First-principles data

α-CsI3Pb (under 2 GPa pressure) was studied in PBEsol+D3, where its V/N equals 44.0 Å^3/atom. In experiments on CsI3Pb (Pnma) at ambient pressure, the volume is 44.39 Å³/atom (293 K, diffraction).
GeO8Si2Zr [C2] was studied in rigid-ion Morse (force field), where its V/N equals 16.1 Å^3/atom.
CN2Nb3Ru [I4mm] (under 6 GPa pressure) was studied in r2SCAN meta-GGA, where its V/N equals 11.5 Å^3/atom.
ScBP2 [Amm2] was studied in SevenNet-0 (machine-learned potential), where its V/N equals 15.6 Å^3/atom.
galena (PbS) [Fm-3m] (under 2 GPa pressure) was studied in GGA-PBEsol, where its V/N equals 24.9 Å^3/atom. When PbS (Fm-3m) at ambient pressure is measured, the volume is 25.91 Å³/atom (150 K, diffraction).
Within GGA-PBE, CoNiTe2 [P-3m1] is found to have a V/N of 18.1 Å^3/atom.
Within r2SCAN meta-GGA, rhombohedral GaLaO3 [R-3c] is found to have a V/N of 11.8 Å^3/atom. Experiment gives it a volume of 11.91 Å³/atom (diffraction).
Within r2SCAN+rVV10, HfPtS2Se2 [P2/m] is found to have a V/N of 22.4 Å^3/atom.
Within GGA-PBE, B2MnMo2 [P4/mbm] is found to have a V/N of 10.6 Å^3/atom.
GaInO3 [R3c] was studied in SevenNet-0 (machine-learned potential), where its V/N equals 11.5 Å^3/atom. In the lab, GaInO3 (P63/mmc) shows a volume of 11.42 Å³/atom (diffraction).
AsSb [Pm-3m] was studied in PET-OMAD-S (machine-learned potential), where its V/N equals 21.9 Å^3/atom. Experimentally, AsSb (R-3m) has a volume of 25.35 Å³/atom (diffraction).
As4Si3 [P63/m] was studied in GGA-PBE, where its V/N equals 25.5 Å^3/atom.
Al2CoCu [Fm-3m] was studied in GGA-PBE, where its V/N equals 12.4 Å^3/atom.
Al2O6SnSr [R32] (under 12 GPa pressure) was studied in rigid-ion Morse (force field), where its V/N equals 9.9 Å^3/atom.
Within GGA-PBE, N2ScTi [P4mm] is found to have a V/N of 10.5 Å^3/atom.
MgFe2O4 [I41/amd] (-1.6% uniaxial strain along [100]) was studied in rigid-ion Morse (force field), where its V/N equals 10.3 Å^3/atom. Experiment gives unstrained MgFe2O4 (P4122) a volume of 9.98 Å³/atom (diffraction).
CoCuNi [I4mm] (under uniaxial strain of +0.5% in the [110] direction) was studied in GGA-PBEsol, where its V/N equals 10.7 Å^3/atom.
Within GGA-PBEsol, Heusler Co2SnTi (under uniaxial strain of -1% in the [110] direction) is found to have a V/N of 13.5 Å^3/atom. As measured, unstrained Co2SnTi (Fm-3m) has a volume of 14.02 Å³/atom (diffraction).
B1 NY was studied in SCAN, where its V/N equals 14.6 Å^3/atom. In the lab, it shows a volume of 14.65 Å³/atom (diffraction).
perovskite CaCl3Cs was studied in PET-OMat-S (machine-learned potential), where its V/N equals 32.7 Å^3/atom.
Rh was studied in GGA-PBE, where its V/N equals 14.1 Å^3/atom. When it is measured, the volume is 13.75 Å³/atom (diffraction).
GeMnZr [Pnma] was studied in GGA-PBE, where its V/N equals 16.7 Å^3/atom.
MoNbPt6 [P-6m2] was studied in rev-vdW-DF2, where its V/N equals 15.6 Å^3/atom.
ordered Cd0.8Hg0.2Se [P3m1] (ε_biax = +2.4% in the (0001) plane) was studied in CHGNet 0.3.0 (machine-learned potential), where its V/N equals 30.7 Å^3/atom.
Within r2SCAN meta-GGA, Cs2I6KSb [Fm-3m] is found to have a V/N of 50.9 Å^3/atom.
Within PET-OMat-S+D3(BJ) (machine-learned potential), HfZrO4 [Pmmn] (+1% uniaxial strain along [100]) is found to have a V/N of 11.2 Å^3/atom.
Within GGA-PBE, ordered Si0.5Ge0.5 [P-3m1] (ε_biax = +0.8% in the (11-20) plane) is found to have a V/N of 22.3 Å^3/atom.
Within PET-MAD-S 1.6 (machine-learned potential), ordered Mg0.5Zn0.5Se [R3m] is found to have a V/N of 24.5 Å^3/atom.
Within DFT-LDA, ordered AlAs0.5Sb0.5 [P3m1] is found to have a V/N of 25.3 Å^3/atom.
MoIrSiGe [Pmm2] (at 3 GPa) was studied in r2SCAN meta-GGA, where its V/N equals 13.8 Å^3/atom.
Within GGA-PBEsol, pyrargyrite (Ag3S3Sb) (ε_biax = -2.4% in the (0001) plane) is found to have a V/N of 21.1 Å^3/atom. In the lab, unstrained Ag3S3Sb (R3c) shows a volume of 21.94 Å³/atom (diffraction).
HfO8Ti2W [Pm] (ε_biax = -0.5% in the (001) plane) was studied in GGA-PBEsol, where its V/N equals 11.1 Å^3/atom.